First-principles data

- rhombohedral Nb2CN(10-10) surface (No. 166), 3.6 Å thick: PET-OMAD-S (machine-learned potential) specific surface energy 2.5 J m⁻²
- Ta2VMoO6 (R3): r²SCAN+rVV10 magnetic moment 0.3 μ_B/atom
- rhombohedral Sn3SSe5 (No. 146), freestanding sheet, 2 layers thick: RPBE+D3 (remark: doubtful) electron affinity χ 5.4 eV
- monoclinic Zn5CdTeS2Se3 (No. 8): PBE+D3 (remark: doubtful: it includes the strain energy of another functional's geometry) E_form -0.7 eV/atom
- GeSb2SeTe3 (R3m): r²SCAN+rVV10 hole effective mass (harmonic mean over directions) 0.090 m0
- NiAgIn (P3m1), (11-20) surface, 8.9 Å film: DFT-r2SCAN mean nearest-neighbor separation 2.639 Å, distance between the top and bottom atomic planes of the slab 7.790 Å, shortest interatomic contact 2.545 Å
- graphite (C) (No. 194), freestanding sheet, 1 layer thick: DFT-HSE06 (remark: doubtful) electron work function 4.3 eV; vs measured: C (graphene, P63/mmc): work function 4.6 eV (monolayer)
- In2AlP2As (P3m1), (11-20) surface, 6.2 Å film: DFT-PBE mean nearest-neighbor separation 2.473 Å, distance between the top and bottom atomic planes of the slab 4.688 Å, shortest interatomic contact 2.330 Å
- tetragonal ordered CdS0.5Se0.5(1 1 0) surface (No. 123), 8.3 Å thick: r²SCAN+rVV10 ionization energy 5.2 eV
- orthorhombic ordered InP0.25As0.75 (No. 25): DFT-PBE cell volume per atom 29 Å³ per atom
- monoclinic ordered Al0.5Ga0.5As(0 1 0) surface (No. 8), 11.9 Å thick: DFT (LDA) mean nearest-neighbor separation 2.418 Å, distance between the top and bottom atomic planes of the slab 10.36 Å, shortest interatomic contact 2.388 Å
- monoclinic HfO2(0 1 0) surface (No. 14), 10.3 Å thick: DFT-PBE electron affinity χ 1.9 eV; vs measured: HfO2 (phase not stated): electron affinity 2.7 eV
- monoclinic ZnSeO4 (No. 13): DFT-PBE shortest interatomic contact 1.728 Å
- monoclinic ordered Sc0.6In0.4N (No. 12): DFT-PBEsol a-axis lattice constant 10.63 Å, unit cell dimension b 3.216 Å, c-axis lattice parameter 7.820 Å, calculated density 6.166 g/cm^3, mean nearest-neighbor separation 2.231 Å, lattice angle β of the conventional cell 118.9 degrees
- CaRh2 (Fd-3m), neutral Rh vacancy, 24-atom cell, Ca-rich: WC (remark: doubtful: it includes the strain energy of another functional's geometry) formation enthalpy 0.9 eV
- monoclinic In5Ag4Au2Sn (No. 8): DFT-PBE computed E_gap 0.0 eV
- rhombohedral Pb3Ba(0001) surface (No. 166), 14.3 Å thick: DFT-PBE (remark: doubtful: it includes the strain energy of another functional's geometry) specific surface energy 0.4 J m⁻²
- trigonal SnScGeSbSe3S2 (No. 156): DFT (LDA) (remark: doubtful: it includes the strain energy of another functional's geometry) E_form -0.7 eV/atom
- Li5Cl3Br2 (R-3m), (11-20) surface, 5.4 Å film: DFT (LDA) ionization energy 6.3 eV
- face-centered cubic Sn(3 1 1) surface, 8.6 Å thick: DFT (LDA) (remark: doubtful: the cells may differ in a second way, such as a distortion that only some of them made, so their differences needn't come from the stated change) density of states within about 0.2 eV of the Fermi energy 0.568 states/eV per atom
- tetragonal CuLaOSe(1 0 0) surface (No. 129), 4.1 Å thick: DFT-PBE mean nearest-neighbor separation 2.354 Å, distance between the top and bottom atomic planes of the slab 3.060 Å, shortest interatomic contact 2.274 Å
- orthorhombic Al2BN3(1 0 0) surface (No. 36), 13.4 Å thick: DFT-PBE mean nearest-neighbor separation 1.695 Å, distance between the top and bottom atomic planes of the slab 11.60 Å, shortest interatomic contact 1.589 Å
- rhombohedral CoCdC2O6 (No. 148): DFT-r2SCAN cell volume per atom 10 Å³ per atom
- monoclinic HgCd2Te3 (No. 6): DFT (LDA) (remark: doubtful: it includes the strain energy of another functional's geometry) E_form -0.3 eV/atom
- AgCuAs2S2 (Pmn21), (100) surface, 7.8 Å film: DFT-r2SCAN (remark: doubtful: it includes the strain energy of another functional's geometry) specific surface energy 0.4 J m⁻²
- trigonal Sc2YF9 (No. 164): r²SCAN+D3(BJ)-ATM (remark: doubtful) hole effective mass (harmonic mean over directions) 3.897 m0
- HfWN2 (P-6m2), (11-20) surface, 5.8 Å film: DFT (LDA) electron work function 4.3 eV
- monoclinic WHfO4(0 0 1) surface (No. 14), 10.2 Å thick: DFT (LDA) electron affinity χ 4.2 eV
- cubic CdLi3(1 1 0) surface (No. 225), 7.0 Å thick: DFT-PBE density of states within about 0.2 eV of the Fermi energy 0.580 states/eV per atom
- trigonal Si2CGe (No. 156): DFT-PBE density of states within about 0.4 eV of the Fermi energy 0.212 states/eV per atom
- trigonal Ga2ScN3 (No. 156), neutral Li interstitial (Li_i), 48-atom simulation cell: DFT-r2SCAN (remark: doubtful: the moment doesn't fit the electron count, so bands are partly filled on this k-mesh) computed widest band gap in the vicinity of the Fermi level 2.539 eV, computed E_LUMO − E_HOMO 0.000 eV
- orthorhombic ordered Ge0.5Si0.5O2 (No. 65), Cl substitutional on O (Cl_O) (next to 1 Ge and 2 Si), substitution level 1/16: DFT-PBE a-axis lattice constant 6.102 Å, unit cell dimension b 7.238 Å, c-axis lattice parameter 2.811 Å, average distance from the dopant site to its 3 nearest neighbors 2.372 Å, per-atom volume change ΔV/V_0 15.88 %